Calculated properties

| crystal | space group | functional | result | experiment |
|---|---|---|---|---|
| orthorhombic CaCO3 (calcium carbonate) | No. 63 | r²SCAN | volume 12.6 Å³ per atom | CaCO3 (R-3c): volume 12.29 Å³/atom (298 K, diffraction) |
| monoclinic Cu4NbS4Cl | No. 5 | r2SCAN+rVV10 | formation energy -0.68 eV per atom | - |
| monoclinic Mg2Mo3F15 | No. 10 | r²SCAN | largest atomic moment 1.44 μB; magnetisation 0.00 T; lead of parallel spins over the best other order -53 meV per magnetic atom | - |
| CsLiCl2 | I-4m2 | r2SCAN+rVV10 | volume 27.0 Å³ per atom | - |
| tetragonal ordered In0.75Al0.25Sb | No. 121 | r²SCAN | density 5.31 g/cm³; energy above competing phases 3 meV/atom | - |
| monoclinic Tl2CaTa2O7 | No. 12 | r2SCAN+rVV10 | volume 14.6 Å³ per atom | - |
| orthorhombic Na2S3 (disodium trisulfide) | No. 63 | r2SCAN+rVV10 | density 1.82 g/cm³; cohesive energy 3.06 eV/atom | - |
| cubic IrSeI | No. 216 | r²SCAN | volume 27.4 Å³ per atom | - |